First-principles data

Task: estimate the PBE result for SnGeC<sub>14</sub> (P-4m2, #115).
Answer: lattice parameter a 5.577 angstrom, c-axis lattice parameter 3.948 angstrom, mass per unit volume 4.862 g/cm^3, mean nearest-neighbour (NN) spacing 1.672 angstrom, minimum first-shell distance around Sn 1.947 angstrom and distance from Sn to its farthest first-shell neighbor 1.947 angstrom

Q: What does PBE give for PtNiGeSi (Pm)?
A: The DOS near E<sub>F</sub> (about ±0.2 eV) is 0.289 states/eV per atom.

Task: estimate the PBE+D3 result for InBP<sub>2</sub> (R3m, #160) (at 4.5 GPa).
Answer: atomic volume 17.3 Å³ per atom

Task: estimate the PBE result for tetragonal HfNbO6Sr2 (I4/m, No. 87).
Answer: density of states at the Fermi level 0.251 states/eV per atom

Q: What does PET-OMAD-S+D3(BJ) (machine-learned potential) give for AlB<sub>3</sub>N<sub>3</sub>P (P3m1, #156) (remark: doubtful: it relaxed to a cell whose proportions differ from the given one's by over 8%; without LO-TO splitting)?
A: The top zone-centre optical mode is 1056 cm^-1.

Q: What does PET-OMat-S (machine-learned potential) give for Co<sub>5</sub>AuSn<sub>2</sub> (Amm2, #38)?
A: The atomic volume is 14.0 Å³ per atom.

Task: estimate the PBE result for Cd6ZnSeTe6 (Cm).
Answer: CBM effective mass 0.05 m_e

Q: What does r2SCAN give for YTaO<sub>4</sub> (Cmc2<sub>1</sub>, #36) (at 10 GPa)?
A: The atomic volume is 12.2 Å³ per atom.
In experiments on YTaO4 (P2/c) at ambient pressure, the volume is 12.22 Å³/atom (diffraction).